formula; symmetry; system; lab value; theory; remark; result
orthorhombic Ba8Sn4S15; Pca21, orthorhombic; after r2SCAN+rVV10 structural relaxation; band gap 2.31 eV (orthorhombic); r²SCANh; -; calculated VBM–CBM gap 2.90 eV
vacancy-ordered double perovskite rubidium hexabromostannate; -; after r2SCAN+rVV10 structural relaxation; -; evGW0; -; calculated smallest direct band-gap energy E_g,dir 3.79 eV
orthorhombic nickel orthovanadate; Cmce, orthorhombic; -; ordered moment 2.28 μB (single crystal, for Ni, 0.1 K, single-crystal neutron diffraction); PBE; -; Ni spin magnetic moment m_s 1.49 μB
orthorhombic dirhenium heptoxide; P212121, orthorhombic; -; a = 5.448, b = 12.508, c = 15.196 Å (diffraction, on the paper's own axes); r²SCAN0; -; "lattice parameter a 5.441 Å; lattice constant b 12.556 Å; cell parameter along the c axis 15.394 Å"
rhombohedral thallous oxide; R-3m, rhombohedral; -; a = 3.516, c = 37.84 Å (anti-CdI2 polytype, rhombohedral); SCAN; -; "lattice parameter a 3.537 Å; cell parameter along the c axis 38.846 Å"
galenobismutite (PbBi2S4); -; -; bulk modulus 43.9 GPa (galenobismutite, single crystal, single-crystal X-ray diffraction); r²SCAN+rVV10, Reuss's bound, as under hydrostatic pressure; -; K_0 26 GPa
CsCl-type TmCd; Pm-3m; -; -; LDA; -; K_0 77 GPa
wurtzite-derived Zn2PN3; -; -; -; r²SCAN+rVV10; -; cohesion energy 4.15 eV/atom
tetragonal NaYTe4O10; P42/nbc, tetragonal; -; a = 8.934, c = 13.485 Å (298 K, diffraction); PBE; -; "lattice parameter a 9.121 Å; cell parameter along the c axis 13.632 Å"
orthorhombic Mg2Cu; Fddd, orthorhombic; -; formation enthalpy -28.8 kJ/mol (298 K); PBE; -; heat of formation -0.11 eV/atom
orthorhombic Na2ZnSn2S6; Fdd2, orthorhombic; -; band gap 2.71 eV (orthorhombic); B3LYP; -; calculated VBM–CBM gap 2.99 eV
shandite-type Co3Sn2S2; -; -; -; r²SCAN+rVV10; -; cohesion energy 4.33 eV/atom
ferroelectric strontium bismuth niobate; -; -; band gap 3.43 eV (orthorhombic); PBE0; -; calculated smallest direct band-gap energy E_g,dir 4.52 eV
LiCaAlF6; P-31c; -; a = 5, c = 9.65 Å (single crystal); r²SCANh; -; "lattice parameter a 4.977 Å; cell parameter along the c axis 9.649 Å"
CuAl2-type diiron boride; -; -; ordered moment 1.9 μB (tetragonal CuAl2-type, for Fe); HSE06+D3; -; Fe spin magnetic moment m_s 2.72 μB
reedmergnerite (NaSi3BO8); -; -; -; revPBE+D3; -; "aggregate shear modulus 47.4 GPa; E (polycrystalline average) 116 GPa; aggregate Poisson's ratio 0.229; elastic constant C11 214 GPa; elastic constant C12 10.8 GPa; elastic constant C13 47.0 GPa"
rhodochrosite (manganese(II) carbonate); R-3c, rhombohedral; -; formation enthalpy -895 kJ/mol (298 K); RPBE; -; heat of formation -1.34 eV/atom
orthorhombic silicon disulfide; -; -; -; r²SCANh; -; calculated VBM–CBM gap 3.99 eV
monoclinic chromium difluoride; P21/c, monoclinic; -; -; PBE; in its own antiferromagnetic order; total magnetic moment per atom 0.00 μB/atom
cubic europium(II) oxide; Fm-3m, cubic; -; saturation moment per atom 3.5 μB (cubic); LAK; -; total magnetic moment per atom 3.50 μB/atom
cubic lithium iodide; -; -; formation enthalpy -64.8 kcal/mol, or -1.41 eV/atom (single crystal, 298 K); HSE06; -; heat of formation -1.33 eV/atom
orthorhombic Sr4V2O4(Se2O5)(SeO3)4; Fdd2, orthorhombic; -; a = 12.158, b = 25.161 Å (single crystal, 296 K, single-crystal X-ray diffraction, on the paper's own axes); r²SCANh; -; "lattice parameter a 12.123 Å; lattice constant b 25.329 Å; cell parameter along the c axis 12.870 Å"
rhombohedral Bi2Se3; R-3m; -; Bi2Se3 (rhombohedral, R-3m): Young's modulus 58.6 GPa (298 K, 360 nm polycrystalline (001)-oriented film on sapphire, nanoindentation); r2SCAN; -; "aggregate shear modulus 14.7 GPa; E (polycrystalline average) 36.3 GPa; aggregate Poisson's ratio 0.237; elastic constant C11 76.8 GPa; elastic constant C12 21.4 GPa; elastic constant C13 10.4 GPa"
rock-salt silver monofluoride; -; structure relaxed at the r²SCAN level; band gap 2.8 eV (4.8 K); HSE06 with spin-orbit coupling; -; calculated VBM–CBM gap 1.31 eV